According to DFT-r2SCAN, Zn2Hg2SeS3 [P1, triclinic] has a calculated smallest valence-to-conduction band gap at the same k-point of 1.143 eV.
According to DFT-HSE06, Sr2SnO4 [Cmce, orthorhombic] (at 10 GPa) has a calculated smallest valence-to-conduction band gap at the same k-point of 5.482 eV. When Sr2SnO4 (Cmce) at ambient pressure is measured, the optical gap is 4.6 eV (roughly, at an unstated temperature, by optical absorption).
At the HISS level, Sc2GaAl2N5 [I-4m2, tetragonal] (on the lattice of In2GaAl2N5) shows a calculated smallest valence-to-conduction band gap at the same k-point of 4.332 eV.
At the r²SCAN+rVV10 level, GaBNAs [Amm2, orthorhombic] (on the lattice of AlBNAs) shows a calculated smallest valence-to-conduction band gap at the same k-point of 1.845 eV.
At the HISS+SOC level, N2S3O [Cc, monoclinic] shows a calculated smallest valence-to-conduction band gap at the same k-point of 3.427 eV.
According to DFT-HSE06, YAlO3 [R-3c] (on the lattice of PrAlO3) has a calculated smallest valence-to-conduction band gap at the same k-point of 6.803 eV.
According to MVS, Mo4S5Se3 [Cm, monoclinic] has a calculated smallest valence-to-conduction band gap at the same k-point of 1.444 eV.
At the evGW0@r²SCAN level, BSe [P-3m1, trigonal] shows a calculated smallest valence-to-conduction band gap at the same k-point of 4.395 eV.
At the DFT-PBEsol level, NaBeAs [P6_3/mmc, hexagonal] shows a calculated smallest valence-to-conduction band gap at the same k-point of 1.392 eV.
At the evGW0@r²SCAN level, CsCuTe [P-6m2, hexagonal] shows a calculated smallest valence-to-conduction band gap at the same k-point of 1.441 eV.
At the HSE06+D3(BJ) level, Sn3S4Se2 [C2/m, monoclinic] (-1.5% uniaxial strain along [010]) shows a calculated smallest valence-to-conduction band gap at the same k-point of 1.916 eV, a strain-induced change in total energy of 2.050 meV/atom and a σ (uniaxial, tension positive) of -1.937 GPa.
At the DFT-PBEsol level, MgCdHgSe3 [Imm2, orthorhombic] shows a calculated smallest valence-to-conduction band gap at the same k-point of 0.496 eV.
At the TASK level, Ca2Ge [Fm-3m, cubic] shows a calculated smallest valence-to-conduction band gap at the same k-point of 1.251 eV.
According to DD-RSH-CAM, BaAu2HfSe3S [P1, triclinic] (on the lattice of BaAg2HfSe3S) has a calculated smallest valence-to-conduction band gap at the same k-point of 1.801 eV.
According to r²SCAN+D3(BJ)-ATM, Ca2NbN3 [C2/c, monoclinic] has a calculated smallest valence-to-conduction band gap at the same k-point of 1.864 eV.
According to evGW0@r²SCAN, MgHg2ZnTe4 [P3m1, trigonal] (+2.25% shear strain between [11-20] and [0001]) has a calculated smallest valence-to-conduction band gap at the same k-point of 0.884 eV.